DFT results

According to optB86b-vdW, hexagonal diamond elemental silicon (remark: without LO-TO splitting) has a highest optical phonon frequency at Γ of 502 1/cm. Experiment gives Si (P63/mmc) a highest zone-centre phonon of 516 cm⁻¹ (4-layer polytype, powder, Raman at room temperature). At the PET-OMAD-S (machine-learned potential) level, AlGa3As4 [R3m] shows an atomic volume of 22.8 Å3/atom. At the MACE-MPA-0 (machine-learned potential) level, PtPdAu6 [P4/mmm] shows an enthalpy of formation of -0.02 eV/atom. According to PBEsol, AgCu2Au [P3m1] (+2.4% biaxial strain in the (10-10) plane, other dimensions held) has a D(E) averaged from about 0.2 eV below to about 0.2 eV above EF of 0.301 states/eV per atom and a mean Fermi speed of 10.99 10⁵ m/s. At the mBJ level, Ba2OCl2 [Cmmm] shows a conduction-band effective mass of 0.72 m₀. At the PBEsol level, YbSi [Cmcm] (+2% biaxial strain in the (100) plane) shows a D(E) averaged from about 0.2 eV below to about 0.2 eV above EF of 1.942 states/eV per atom. According to PBE, bcc Fe [Im-3m] has an elastic Debye temperature θD of 474.9 K. Experimentally, it has a Debye temperature of 460 K (α, calorimetric, specific heat). At the r2SCAN level, SiGe7 [Cm] (-2% equibiaxial strain in (010)) shows an atomic volume of 21.7 Å3/atom.